{"compound": "ZnPb2Se3", "space_group": "I4/mmm", "method": "optB88-vdW", "calculated VBM–CBM gap [eV]": 0.00}
{"compound": "B2 FeCo", "system": "-3% [110] uniaxial strain", "observed": "unstrained FeCo (phase not stated): band gap 0 eV (metallic, no gap)", "method": "WC", "calculated VBM–CBM gap [eV]": 0.00}
{"compound": "Sr4ZrTi3O12", "space_group": "Pmmm", "system": "+0.5% biaxial strain in the (010) plane", "method": "MS2", "calculated VBM–CBM gap [eV]": 2.38}
{"compound": "W3O5Se4", "space_group": "Amm2", "method": "rev-vdW-DF2", "calculated VBM–CBM gap [eV]": 0.00}
{"compound": "Ga4Se3Te3", "space_group": "C2/m", "method": "DFT-LDA", "calculated VBM–CBM gap [eV]": 0.00}
{"compound": "BiS2", "space_group": "C2/m", "system": "+1% (001) biaxial strain", "observed": "unstrained BiS2 (C2/m): optical gap 1.1 eV (at an unstated temperature, by UV-Vis-NIR spectroscopy)", "method": "PBE+D3", "calculated VBM–CBM gap [eV]": 1.08}
{"compound": "In4NP3", "space_group": "R3m", "method": "HSE06 hybrid DFT", "calculated VBM–CBM gap [eV]": 0.00}
{"compound": "Pb2SSe", "space_group": "P4/mmm", "observed": "PbS0.5Se0.5 (alloy, Fm-3m): band gap 0.33 eV (300 K)", "method": "revTPSS", "calculated VBM–CBM gap [eV]": 0.27}
{"compound": "In2Ag2TeSe3", "space_group": "Fmm2", "method": "r2SCAN meta-GGA", "remark": "doubtful: the gap is so narrow that the bands may be crossed or inverted", "calculated VBM–CBM gap [eV]": 0.10}
{"compound": "InBi2SbTe6", "space_group": "R3m", "system": "-1.2% (0001) biaxial strain", "method": "PBE+D3(BJ)", "calculated VBM–CBM gap [eV]": 0.00}
{"compound": "Ni2PtIrSi4", "space_group": "Pm", "system": "+1% [001] uniaxial strain", "method": "r2SCAN meta-GGA", "calculated VBM–CBM gap [eV]": 0.00}
{"compound": "CoMnV2As2", "space_group": "R3m", "method": "HSEsol", "calculated VBM–CBM gap [eV]": 1.12}